{"formula": "Sc(C₂H₃O₃N₂)(OH)F", "sg": "Cc", "xc": "DFT-HSE06", "formation energy from the elements [eV atom⁻¹]": -1.4}
{"formula": "Hg1 O6 Sb1 Te1", "sg": "P312", "xc": "r²SCAN+rVV10", "formation energy from the elements [eV atom⁻¹]": -1.1}
{"formula": "Ba3 Br2 Sn1 Te4", "sg": "Cmc2₁", "xc": "DFT-r2SCAN", "formation energy from the elements [eV atom⁻¹]": -1.7}
{"formula": "B2 In1 Ir5 Lu2", "sg": "P4/mbm", "xc": "DFT-r2SCAN", "formation energy from the elements [eV atom⁻¹]": -0.8}
{"formula": "Al1 Ge2 Li7 P6", "sg": "P1", "xc": "r²SCANh", "formation energy from the elements [eV atom⁻¹]": -0.6}
{"formula": "Bi3 Mn1 Ni2 O15 P3", "sg": "P1̄", "xc": "r²SCAN+U", "formation energy from the elements [eV atom⁻¹]": -2.0}
{"formula": "Os1 Ta3", "sg": "P4/mmm", "xc": "DFT-r2SCAN", "formation energy from the elements [eV atom⁻¹]": -0.3}
{"formula": "K1 S1 Sb1 Se1", "sg": "P1", "xc": "r²SCAN+rVV10", "formation energy from the elements [eV atom⁻¹]": -0.8}
{"formula": "orthorhombic perovskite LaCrO₃", "lab value": "formation enthalpy -1536 kJ/mol (298.15 K, from solid-state cell emf measured at 875-1175 K)", "xc": "r²SCAN+U", "formation energy from the elements [eV atom⁻¹]": -3.2}
{"formula": "S4 Sn1 Y2", "sg": "R3̄m", "xc": "DFT-r2SCAN", "formation energy from the elements [eV atom⁻¹]": -1.7}
{"formula": "Co1 Ga1 Mo1", "sg": "F4̄3m", "xc": "DFT-r2SCAN", "formation energy from the elements [eV atom⁻¹]": -0.1}
{"formula": "V3BC2", "sg": "Cmcm", "xc": "DFT-r2SCAN", "formation energy from the elements [eV atom⁻¹]": -0.7}